We ran DFT (PBEsol) on NbTa2Mo (F-43m) and found that its electron-phonon resistivity at 300 K is 9.7 μΩ cm.
We ran r2SCAN meta-GGA on BiInO3 (Pna2_1) ((010)-plane biaxial strain: +1%) and found that its average volume per atom is 14.3 Å^3/atom. Experiment gives unstrained BiInO3 (Pna21) a volume of 13.99 Å³/atom (diffraction).